Formula & Space group & Method & Mean atomic volume [Å3/atom] & experimental value \\
\hline
Mg3SnI4 & P21/m & r²SCAN+rVV10 & 38.2 & - \\
MoRhSi & Pnma & r²SCAN & 13.9 & - \\
YMnSi & Pnma & r²SCAN & 19.2 & - \\
TiMnSi & P-62m & r²SCAN & 14.3 & - \\
Ba₂TiO₄ & P2₁/c & r²SCANh & 17.7 & volume 17.61 Å³/atom (diffraction) \\
BaZnS2 & Pnma & GGA-PBEsol & 24.0 & - \\
CsFeF₃ & Cmmm & r²SCAN+U & 15.6 & CsFeF3 (P63/mmc): volume 16.31 Å³/atom (diffraction) \\
ZnSe₂ & P-42₁m & r²SCAN+D4 & 24.5 & - \\
LaEuON & P4/mmm & r²SCAN & 17.3 & - \\
ThCuAsO & P4/nmm & r²SCAN & 16.6 & - \\
Fe₆Zn₂C & P4/mmm & r²SCAN & 11.5 & - \\
(C2H8N)2(Br2)Br2 & C2/m & vdW-DF2 & 13.0 & - \\
SrY₂PdO₅ & P4/mbm & r²SCAN+rVV10 & 13.3 & - \\
CsNaCoO₃ & P2₁ & r²SCAN+rVV10 & 16.7 & - \\
KNbSe2 & P63/mmc & r²SCAN+rVV10 & 22.5 & volume 22.34 Å³/atom (diffraction) \\
CuBrCl₅ & P-1 & r²SCAN+rVV10 & 28.4 & - \\
chalcopyrite Ga₂AsP & - & HSE & 21.6 & - \\
NaBF4 & I-4 & r²SCAN & 21.8 & NaBF4 (Cmcm): volume 12.11 Å³/atom (diffraction) \\
YPaSe₄ & P2/m & r²SCAN+rVV10 & 30.1 & - \\
CaEuH₂Se & P3m1 & r²SCAN+rVV10 & 19.3 & - \\
Ag₇Ge₂Cl₁₁ & C2/m & r²SCAN & 23.5 & - \\
AgBiOS & Pcca & r²SCAN+rVV10 & 17.8 & - \\
EuFeC₂ & Amm2 & r²SCAN & 13.5 & - \\
K₂NiO₂ & Immm & GGA-PBE & 15.3 & K2NiO2 (I4/mmm): volume 20.06 Å³/atom (diffraction) \\
La5Au2Sn & I4/mcm & GGA-PBE & 31.2 & - \\
BiO₂ & P4₂/mnm & HSE & 15.2 & BiO2 (P21/m): volume 23.80 Å³/atom (298 K, diffraction) \\
BeCN₂ & I-4m2 & r²SCAN+rVV10 & 9.4 & - \\
KCr₃S₅ & P2₁/m & r²SCAN & 19.3 & - \\
LiAg₃O₂ & Ibam & r²SCAN & 14.0 & volume 14.10 Å³/atom (diffraction) \\
NiInF₆ & P2/c & r²SCAN+U & 12.4 & - \\
Nd₂FeOs₃B₄ & C2 & GGA-PBE & 14.7 & - \\
chalcopyrite CuFeS₂ & - & GGA-PBE & 18.0 & volume 18.22 Å³/atom (diffraction) \\